DFT results

[r2SCAN meta-GGA] GaAl₆As₇ [I4̄m2]: mean atomic volume = 22.9 Å3/atom
[DFT (PBEsol)] La2AsSe [R-3m]: mean atomic volume = 27.9 Å3/atom
[MACE-MPA-0 (machine-learned potential)] CsNbO₃ [R3m]: mean atomic volume = 16.0 Å3/atom; vs experiment: CsNbO3 (P21/c): volume 18.67 Å³/atom (diffraction)
[BEEF-vdW] MoPt₃Al₂ [P4/mmm]: mean atomic volume = 15.0 Å3/atom
[r2SCAN meta-GGA] CsCdInBr2Cl4 [C2]: mean atomic volume = 35.6 Å3/atom
[r2SCAN meta-GGA] RbAsF₄ [C2]: mean atomic volume = 18.6 Å3/atom
[r2SCAN meta-GGA] A15 Ta₃Au, under uniaxial strain of +0.5% in the [001] direction: mean atomic volume = 17.7 Å3/atom; vs experiment: unstrained Ta3Au (Pm-3n): volume 17.78 Å³/atom (diffraction)
[PET-OMAD-S (machine-learned potential)] ordered NbAs₀.₅P₀.₅ [Pc]: mean atomic volume = 16.4 Å3/atom
[PBEsol+D3(BJ)] AuCdI3 [C2/m]: mean atomic volume = 30.9 Å3/atom
[DFT (PBEsol)] BeHg₃S₂Se₂ [Fmm2], -2% isotropic strain within the (001) plane: mean atomic volume = 23.1 Å3/atom
[TM] TaGeSb [P4/nmm]: mean atomic volume = 18.6 Å3/atom
[r2SCAN meta-GGA] Sc2InN3 [P-3m1], -2.4% biaxial strain in the (0001) plane: mean atomic volume = 11.4 Å3/atom
[r2SCAN meta-GGA] Ca₂BiSbO₆ [C2/m]: mean atomic volume = 13.9 Å3/atom
[r2SCAN meta-GGA] wurtzite InP [P63mc], +0.75% uniaxial strain along [1-100]: mean atomic volume = 25.8 Å3/atom; vs experiment: unstrained InP (F-43m): volume 25.27 Å³/atom (diffraction)
[rigid-ion Morse (force field)] Ba₃Sn₂O₇ [Cmmm], +1% isotropic strain within the (001) plane: mean atomic volume = 15.3 Å3/atom
[optPBE-vdW] B₆P₂AsSb₃ [P3m1]: mean atomic volume = 15.6 Å3/atom
[rVV10] PCl₃ [P6₃], 1.5 GPa: mean atomic volume = 25.3 Å3/atom
[rVV10] BaSI [Immm]: mean atomic volume = 39.0 Å3/atom
[PET-OMat-S (machine-learned potential)] ordered Hf₀.₅Ti₀.₅Ta₂ [F4̄3m]: mean atomic volume = 19.5 Å3/atom
[SCAN+rVV10] hexagonal MgB₂: mean atomic volume = 9.4 Å3/atom; vs experiment: volume 9.68 Å³/atom (diffraction)
[r2SCAN meta-GGA] ordered Mg₀.₅Hg₀.₅S [Pmmn]: mean atomic volume = 19.6 Å3/atom
[PET-MAD-S 1.6 (machine-learned potential)] Ga₂S₂Te [Cc], under uniaxial strain of -1.5% in the [100] direction: mean atomic volume = 25.6 Å3/atom
[rev-vdW-DF2] LaThSe₄Cl₄ [C2]: mean atomic volume = 29.0 Å3/atom
[HISS] Zr₂AuC [P6₃/mmc]: mean atomic volume = 16.9 Å3/atom
[r2SCAN meta-GGA] NiAs-type ScTe, -1% isotropic strain within the (112̄0) plane: mean atomic volume = 25.4 Å3/atom
[r2SCANh] wolframite-type MgWO₄: mean atomic volume = 10.8 Å3/atom; vs experiment: volume 11.00 Å³/atom (diffraction)
[rMS-RPBEl] Ba₂AlNbO₆ [Fm3̄m], under uniaxial strain of -1.2% in the [111] direction: mean atomic volume = 12.8 Å3/atom
[MEAM (force field)] Pt2Mo-type VNi₂ [Immm], -2.4% isotropic strain within the (001) plane (remark: doubtful: it relaxed to a cell whose proportions differ from the given one's by over 8%): mean atomic volume = 11.8 Å3/atom; vs experiment: unstrained VNi2 (Immm): volume 11.57 Å³/atom (diffraction)
[DFT-LDA] ZnHg₄Se₄Te [I4̄m2]: mean atomic volume = 27.8 Å3/atom
[HSE06 hybrid DFT] BaHgAsH [P4/nmm], -0.5% isotropic strain within the (001) plane (remark: doubtful: it relaxed to a cell whose proportions differ from the given one's by over 8%): mean atomic volume = 23.0 Å3/atom
[rVV10] InBiS [C2/m]: mean atomic volume = 30.6 Å3/atom
[HSE06+D3] ScFBrI [R3m]: mean atomic volume = 23.8 Å3/atom